C5H7ClN2NiO4 (Pna21): calculated and measured properties

Volume. Experiment gives 11.03 Å³/atom (293 K, diffraction). Calculations give 10.49 Å³/atom with r2SCAN+rVV10.